Calculated properties

Calculations on Sc3Co2Zn (P4/mmm) (spins ferromagnetic) with hybrid DFT (HSE06) yield a magnetization M of 0.12 Bohr magnetons per atom.
Calculations on rhombohedral Sb2Se2Te (R-3m) (+1% strain applied along the [11-20] axis) with MACE-MPA-0+D3(BJ) (machine-learned potential) yield a volume per atom of 27.9 Å3/atom. When unstrained Sb2Se2Te (R3m) is measured, the volume is 28.79 Å³/atom (diffraction).
Calculations on monoclinic Ca2BiNbO6 (C2/m) with mBEEF yield a directional harmonic mean hole mass ⟨1/m_h*⟩⁻¹ of 0.512 mₑ.
With r2SCAN+SOC, we obtain for trigonal In5AlP4Sb2 (P3m1) (remark: doubtful: so small a gap may close between the k-points) a theoretical bandgap of 0.02 eV.
Calculations on AlB2 (P6/mmm) (+2.4% shear strain between [11-20] and [1-100]) with DFT (r2SCAN) yield a mean density of states in a window of roughly ±0.2 eV centred on E_F of 0.116 states/eV per atom, an elastic strain energy of 3.925 meV/atom and a shearing stress (τ) of 6.149 GPa.
With HSE03, we obtain for cubic RbVN2 (Fd-3m) a volume per atom of 17.3 Å3/atom.
With DFT (LDA), we obtain for cubic PdF2 (Pa-3) a mean density of states in a window of roughly ±0.4 eV centred on E_F of 0.723 states/eV per atom.
Calculations on tetragonal La2Ru3CoPb4 (P-4m2) with DFT (r2SCAN) yield a mean density of states in a window of roughly ±0.2 eV centred on E_F of 0.564 states/eV per atom, a modulus of rigidity (Hill average) of 24.98 GPa, a VRH Young's modulus of 68.68 GPa, a C11 of 115.0 GPa, a C12 of 86.56 GPa and a C13 of 70.20 GPa.
Calculations on a sheet of ZnCl2 (-0.75% biaxial strain in its plane) with HSEsol yield an IP of 8.71 eV.
Calculations on NbIrCuAl (P42/mmc) with DFT (r2SCAN) yield an a of 4.495 Å, a lattice parameter c of 5.817 Å, a theoretical density of 10.61 g/cc and an average nearest-neighbor distance ⟨d_NN⟩ of 2.677 Å.
With hybrid DFT (HSE06), we obtain for rhombohedral Al4BN4As (R3m) a mean density of states in a window of roughly ±0.2 eV centred on E_F of 0.082 states/eV per atom.
With hybrid DFT (HSE06), we obtain for rhombohedral Pb2Cd2SnSe5 (R-3m) (R-3m-type order, 0% pairs of dissimilar atoms) a theoretical bandgap of 0.86 eV.
With OFR2, we obtain for rhombohedral WAl5 (R32) (biaxially strained by +1% in the (10-10) plane) a theoretical bandgap of 0.00 eV.
Calculations on monoclinic B4SbAsP2 (Pm) ([010], [001] shear strain component = +4.5%) with GFN1-xTB (tight binding) yield a directional harmonic mean hole mass ⟨1/m_h*⟩⁻¹ of 0.250 mₑ, an elastic strain energy of 7.940 meV/atom and a shearing stress (τ) of 4.244 GPa.
With hybrid DFT (HSE06), we obtain for Na2BaSrB2O6 (Cm) a theoretical bandgap of 5.38 eV.
Calculations on orthorhombic HfV3SiC2 (Cmcm) with DFT (PBEsol) yield a mean density of states in a window of roughly ±0.4 eV centred on E_F of 0.601 states/eV per atom, a modulus of rigidity (Hill average) of 105.9 GPa, a VRH Young's modulus of 273.8 GPa, a ν (Hill average) of 0.293, an aggregate compressional wave velocity V_P of 6.844 km/s and a polycrystalline transverse sound velocity of 3.705 km/s.
With MS0, we obtain for tetragonal GdSn3 (P4/mmm) (-1.5% strain applied along the [110] axis) a magnetization M of 0.00 Bohr magnetons per atom.
With DFT (PBEsol), we obtain for Sc3RuCoAl3Ga (Pm) (Pm order with 67% unlike pairs) a mean density of states in a window of roughly ±0.4 eV centred on E_F of 0.577 states/eV per atom and an energy per atom referenced to the P-6 atomic arrangement of 24.33 meV/atom.
Calculations on tetragonal Hf7Ru (I4/mmm) with rSCAN yield a mean density of states in a window of roughly ±0.2 eV centred on E_F of 1.285 states/eV per atom.
Calculations on tetragonal Ru4CoAl5 (P4/mmm) with DFT (r2SCAN) yield a ΔH_f of -0.69 eV atom⁻¹.
With DFT (r2SCAN), we obtain for tetragonal CaAgAsS4 (I-4) a volume per atom of 27.7 Å3/atom.
Calculations on tetragonal Y2Pd3ZnSi4 (P-4m2) (+2% biaxial (001) strain at constant perpendicular cell length) with OFR2 yield a mean density of states in a window of roughly ±0.2 eV centred on E_F of 0.310 states/eV per atom, an elastic strain energy of 9.902 meV/atom and an average of the two in-plane principal stresses (tension taken as positive) of 4.848 GPa.
Calculations on tetragonal Hf4Fe3Pt (P4/mmm) with DFT (r2SCAN) yield a lowest optical phonon frequency at Γ (imaginary shown as negative) of 42.76 cm-1.
With HSE12, we obtain for orthorhombic Pb2Zn2S3Te (Amm2) a theoretical bandgap of 1.15 eV.